Calculated properties

Calculations on rhombohedral Cd₆Sb₃As (R-3m, #166) with SevenNet-l3i5 (machine-learned potential) yield a ΔHf of 0.03 eV atom⁻¹.
Calculations on tetragonal HfZr₃S₈ (P-4m2, #115) with DFT-PBE (remark: without LO-TO splitting) yield an ω_max(Γ) of 364 cm-1.
With DFT-PBE, we obtain for tetragonal RuCoSi₂ (P4/mmm, #123) a mean density of states in a window of roughly ±0.2 eV centred on EF of 0.460 states/eV per atom.
With DFT-PBEsol, we obtain for tetragonal Hf₂PbSiO₈ (I-4m2, #119) a cell volume per atom of 12.2 Å³ per atom.
With DFT-PBE, we obtain for orthorhombic PbSi₂Ge₃ (C222, #21) a cell volume per atom of 25.1 Å³ per atom.
With PET-MAD-S 1.6 (machine-learned potential), we obtain for tetragonal WRu (P4/mmm, #123) a ΔHf of 0.05 eV atom⁻¹.
When BiTaO4 (P-1) is measured, the band gap is 2.77 eV (powder, UV-visible diffuse reflectance). With HSE06@PBE, we obtain for orthorhombic BiTaO₄ (Cmmm, #65) a computed band-gap energy of 3.07 eV.
Calculations on tetragonal Ni₂TlAl (P4/mmm, #123) with MACE-MPA-0 (machine-learned potential) yield a cell volume per atom of 14.5 Å³ per atom.
With DFT-PBE, we obtain for orthorhombic PdNiGe₂ (Pmn2₁, #31) (+3.6% shear strain between [100] and [001]) a mean density of states in a window of roughly ±0.2 eV centred on EF of 0.314 states/eV per atom.
With DFT-PBE, we obtain for TaNbN2 (Imm2) (-1.5% biaxial strain in the (001) plane) a computed band-gap energy of 0.31 eV.
As measured, PdGe (Pnma) has a = 5.782, b = 3.481, c = 6.259 Å (diffraction, on the paper's own axes). With DFT-PBE, we obtain for MnP-type PdGe (-1% uniaxial strain along [100]) a unit cell dimension a of 5.776 Å, a b of 3.619 Å, a lattice constant c of 6.324 Å, a mass density of 8.997 g/cm³, an avg. NN distance rNN of 2.512 Å and a minimum distance from Ge to its nearest neighbors of 2.512 Å.
Calculations on L10 TiAl (at 3 GPa) with DFT-PBE yield a relative volume variation of -2.477 %.
Calculations on a free-standing 2D crystal of Nb₃S₄Se₂ with DFT (LDA) yield a computed band-gap energy of 0.00 eV.
With DFT-PBEsol, we obtain for tetragonal KNiF₃ (I4/mcm, #140) (remark: not the ground state) a net magnetic moment μ of 0.40 μ_B/atom.
When ScN (Fm-3m) is measured, the volume is 10.94 Å³/atom (diffraction). With PET-OMat-S (machine-learned potential), we obtain for B1 ScN a cell volume per atom of 11.5 Å³ per atom.
Calculations on monoclinic Na₃Cr₂CoO₆ (C2/m, #12) with PBE+U yield a net magnetic moment μ of 0.00 μ_B/atom.